| Formula | Symmetry | System | Functional | Remark | Highest phonon wavenumber at q = 0 (without LO–TO splitting) [cm⁻¹] | experiment |
|---|---|---|---|---|---|---|
| Cd<sub>2</sub>SeTe | I-42d, #122 | P = 2 GPa | PBEsol | without LO-TO splitting | 196 | - |
| WPt<sub>2</sub>Cu | P4/mmm, #123 | +1.5% (100) biaxial strain | r2SCAN | without LO-TO splitting | 200 | - |
| SnPt<sub>2</sub>S<sub>4</sub>Se<sub>2</sub> | P3m1, #156 | under uniaxial strain of +3% in the [1-100] direction | rVV10 | without LO-TO splitting | 305 | - |
| Mg<sub>3</sub>Sc<sub>4</sub>Ta | P4/mmm, #123 | - | PBEsol | without LO-TO splitting | 258 | - |
| Ga2PN | P4/mmm | - | r2SCAN | without LO-TO splitting | 393 | - |
| AgInAt<sub>4</sub> | I-4, #82 | (001) biaxial strain, ε<sub>∥</sub> = +1.6%, ε<sub>⊥</sub> = 0 | PBEsol | without LO-TO splitting | 150 | - |
| VRhGe | F-43m | - | HSE06 | without LO-TO splitting | 266 | - |
| FeC2N2S2 | C2/m | +1.5% uniaxial strain along [100], other dimensions held | rVV10 | not the ground state; without LO-TO splitting | 2045 | - |
| SrPt<sub>3</sub>Ag<sub>2</sub> | P6/mmm, #191 | - | SevenNet-0 (machine-learned potential) | without LO-TO splitting | 204 | - |
| InAl<sub>3</sub>Sb<sub>4</sub> | I-42m, #121 | (100) biaxial strain, ε<sub>∥</sub> = +2%, ε<sub>⊥</sub> = 0 | PBEsol | without LO-TO splitting | 308 | - |
| NbV2SiC4 | P3m1 | - | PBEsol | without LO-TO splitting | 740 | - |
| Ta<sub>2</sub>CrIr | P4/mmm, #123 | P = 4 GPa | HSEsol | without LO-TO splitting | 307 | - |
| NaLaSe<sub>2</sub> | R-3m, #166 | - | r2SCAN | without LO-TO splitting | 181 | - |
| Ca2SnTe3 | P-3m1 | - | PBEsol | without LO-TO splitting | 215 | - |
| HfTeH2 | R-3m | - | rVV10 | without LO-TO splitting | 1234 | - |
| Cu<sub>2</sub>HgBrCl<sub>2</sub>I | P1, #1 | - | PBEsol | without LO-TO splitting | 245 | - |
| NaSrSb | F-43m, #216 | - | PBEsol+D3 | without LO-TO splitting | 147 | - |
| Cd<sub>3</sub>ZnS<sub>3</sub>Te | P3m1, #156 | -1.5% (0001) biaxial strain | PBEsol | without LO-TO splitting | 320 | - |
| SC16 gallium monoarsenide | - | (111) biaxial strain, ε<sub>∥</sub> = +2.25%, ε<sub>⊥</sub> = 0 | CHGNet 0.3.0+D3(BJ) (machine-learned potential) | without LO-TO splitting | 171 | unstrained GaAs (F-43m): highest zone-centre phonon = 269.1 cm⁻¹ (polycrystal, 295 K, micro-Raman) |
| Ta<sub>3</sub>Mo<sub>3</sub>Sb<sub>2</sub> | R32, #155 | - | PBEsol | without LO-TO splitting | 244 | - |
| B<sub>2</sub>AsN | P-4m2, #115 | +1.5% (001) biaxial strain | rev-vdW-DF2 | without LO-TO splitting | 822 | - |
| K2NiF4-type Sr<sub>2</sub>CrO<sub>4</sub> | - | - | PBEsol | without LO-TO splitting | 560 | - |
| TiPtCu<sub>4</sub> | F-43m, #216 | - | HSE06 | without LO-TO splitting | 374 | - |
| RbKAu<sub>2</sub>SeS | Amm2, #38 | +0.5% (001) biaxial strain | PBEsol | without LO-TO splitting | 328 | - |
| Nb3MoCN2 | Imm2 | - | PBEsol | without LO-TO splitting | 658 | - |
| MgBeAsH | P3m1, #156 | - | MACE-MPA-0 (machine-learned potential) | without LO-TO splitting | 1528 | - |
| β-molybdenum diboride | R-3m, #166 | - | HSE06 | without LO-TO splitting | 933 | - |
| wurtz-stannite MgCu<sub>2</sub>SiSe<sub>4</sub> | - | under uniaxial strain of +1.2% in the [010] direction | PBEsol | without LO-TO splitting | 406 | - |
| anatase titanium(IV) oxide | I4<sub>1</sub>/amd, #141 | +1.5% uniaxial deformation along [100], cell otherwise fixed | PBEsol | without LO-TO splitting | 606 | unstrained TiO2 (anatase, I41/amd): highest zone-centre phonon = 639 cm⁻¹ (powder, Raman) |
| Sr<sub>4</sub>Sn<sub>2</sub>TeSe<sub>5</sub> | C2/m, #12 | same cell size and shape as Ca<sub>4</sub>Sn<sub>2</sub>TeSe<sub>5</sub> | r2SCAN | without LO-TO splitting | 200 | - |
| WSeCl<sub>4</sub> | P-1, #2 | - | PET-OMAD-S+D3(BJ) (machine-learned potential) | without LO-TO splitting | 388 | - |
| PtAg<sub>3</sub> | P4/mmm, #123 | - | PBEsol | without LO-TO splitting | 186 | - |